1. Fe2CoNi (P3m1): DFT-PBE Drude plasma energy (along c) 4.882 eV, resistivity times mean free path, ρλ (mean over directions) 8.302 10⁻¹⁶ Ω m², resistivity times mean free path, ρλ (in the basal plane) 7.653 10⁻¹⁶ Ω m², resistivity times mean free path, ρλ (along c) 9.996 10⁻¹⁶ Ω m²
2. cubic SrTiO3: PW91 theoretical band gap 1.8 eV; vs expt.: band gap = 3.2 eV (bulk)
3. TaNbO5 (Cm): DFT-PBE hole mass (harmonic mean over directions) 1.269 m_e
4. Sr2Mn2O5 (P4/mmm), ferromagnetic: DFT (LDA) formation energy -2.5 eV/atom
5. ordered In0.5Al0.5As0.5Sb0.5 (P3m1): DFT-PBE volume 30 Å³/atom
6. ordered W0.875Mo0.125 (C2/m), (001)-plane biaxial strain: +1%: DFT-PBE density of states within about 0.2 eV of the Fermi level 0.497 states/eV per atom, energy relative to the unstrained cell 4.805 meV/atom, mean in-plane stress, positive in tension 5.032 GPa
7. ZrMoN2 (R-3m): DFT-PBE volume 11 Å³/atom
8. CsY2CAs (P4mm): PET-OMat-S (machine-learned potential) shear modulus (Hill average) 13.87 GPa, Young's modulus (Hill average) 35.28 GPa, elastic constant C11 69.08 GPa, elastic constant C12 37.02 GPa, elastic constant C13 4.82 GPa, elastic constant C33 32.20 GPa
9. delafossite CuRhO2 (R-3m), sheared by +1.5% between the [0001] and [1-100] axes: DFT-PBEsol theoretical band gap 0.7 eV; vs expt.: unstrained CuRhO2 (3-layer polytype, R-3m): band gap = 1.9 eV (powder, absorption edge in diffuse reflectance)
10. MgLu (Pm-3m), at the lattice parameters of MgY: DFT-PBE density of states within about 0.2 eV of the Fermi level 1.107 states/eV per atom, mean Fermi velocity 3.935 10⁵ m/s, Drude plasma energy (mean over directions) 4.684 eV, resistivity times mean free path, ρλ (mean over directions) 10.67 10⁻¹⁶ Ω m²
11. Mg3PtSe2Te2 (Pmmm): DFT (r2SCAN) formation energy -0.8 eV/atom
12. Tl3Cl2Br (P-6m2): DFT-PBE bulk modulus 17 GPa